First-principles data

crystal  space group  case  theory  remark  result  experiment
NaNCO  R3m  -  evGW@r²SCAN  -  computed minimum direct band gap 9.023 eV  -
Sc3ZnN  #63  -  HSE06 hybrid DFT  -  atomic volume 17 A^3/atom  -
Pb7STe6  R-3m  -  OFR2  -  computed energy band gap 0.8 eV  -
Sc2In2Al3N7  #8  -  DFT (PBEsol)  -  average electron effective mass 0.86 mₑ  -
TaNbCo4Al2  P4/mmm  -  TPSS  -  electronic density of states near the Fermi level (within about 0.2 eV) 0.246 states/eV per atom; spin polarisation of the electronic states near the Fermi level 99.30 %; highest spin magnetic moment among all atomic sites 1.032 μ_B  -
TiRh7  Fm-3m  +2% biaxial strain in the (110) plane, other dimensions held  HSE06 hybrid DFT  doubtful: the k-mesh, or the interpolation on it, may be too coarse  electronic density of states near the Fermi level (within about 0.2 eV) 0.847 states/eV per atom  -
C8H21NO4S  P-1  -  rVV10  -  atomic volume 8 A^3/atom  volume 8.43 Å³/atom (295 K, diffraction)
C8H5ClN4  P-1  -  DD-r²SCANH  -  computed energy band gap 5.2 eV  -
MgGa2SnN4  #25  with the lattice vectors of MgSc2SnN4  r2SCAN meta-GGA  -  computed energy band gap 0.5 eV  -
Pd2PTe3  P-3m1  on the lattice of Pd2AsTe3  rev-vdW-DF2  -  electronic density of states near the Fermi level (within about 0.4 eV) 0.393 states/eV per atom  -
Ti8Si2C3N  Cm  +4.5% shear strain between [001] and [010]  HSEsol  -  electronic density of states near the Fermi level (within about 0.4 eV) 0.313 states/eV per atom; strain-induced change in total energy 12.95 meV per atom; shearing stress (τ) 7.606 GPa  -
RaIrPtO6  #163  -  HSE06 hybrid DFT  doubtful: the run may have ended in a false, metastable or unconverged electronic or spin state  highest spin magnetic moment among all atomic sites 0.720 μ_B  -
Ti2Se  #194  -  DFT-LDA  -  computed energy band gap 0.0 eV  -
UIrGa5  P4/mmm  -  SevenNet-l3i5 (machine-learned potential)  -  formation energy -0.4 eV/atom  -
Zr3Mo2C2N3  #160  at 5 gigapascals  r2SCAN meta-GGA  -  electronic density of states near the Fermi level (within about 0.2 eV) 0.409 states/eV per atom  -
Mg4La2AuAg  #38  +3.6% biaxial strain parallel to (010), zero out-of-plane strain  r2SCAN meta-GGA  -  mean NN distance 2.940 Å; shortest Ag–neighbor distance in the first coordination shell 2.868 Å; maximum distance from Ag to its first-shell neighbors 3.328 Å  -